Simulation summary

r2SCAN meta-GGA predicts that HgMg2SSe2 (space group P3m1) has a volume of 26 Å3/atom.

HISS gives InCuAg2 (space group Pmmm, no. 47) a volume of 17 Å3/atom.

rev-vdW-DF2 predicts that WNbSe2Te2 (space group P3m1, no. 156) has a volume of 24 Å3/atom.

r2SCAN meta-GGA gives In2AgLiS4 (space group I-4, no. 82) a volume of 24 Å3/atom.

HSE12 gives PtIrCaSi2 (space group I-4m2, no. 119) a volume of 17 Å3/atom.

MACE-MPA-0 (machine-learned potential) predicts that CaIn2SnO6 (space group R3) (+0.75% biaxial strain in the (10-10) plane) has a volume of 14 Å3/atom.

DFT-LDA gives PdY3Ba (space group Pm-3m, no. 221) a volume of 33 Å3/atom.

optB88-vdW+U gives manganese telluride (space group Cmc2_1, no. 36) (+2.4% strain applied along the [100] axis) a volume of 33 Å3/atom. In experiments on unstrained MnTe (P63/mmc), the volume is 26.62 Å³/atom (diffraction).

PET-MAD-S 1.6 (machine-learned potential) gives RhTi2 (space group I4/mmm, no. 139) (under biaxial strain of +0.5% in the (100) plane) a volume of 15 Å3/atom.

r2SCAN meta-GGA gives Sr4As2ClBr (space group P2/m, no. 10) (under biaxial strain of -1% in the (100) plane) a volume of 32 Å3/atom.

r2SCAN meta-GGA predicts that ZnCdHf (space group P4/nmm, no. 129) has a volume of 19 Å3/atom.

optB86b-vdW predicts that AlNiCoNb (space group F-43m, no. 216) (at a pressure of 4.5 GPa) has a volume of 13 Å3/atom.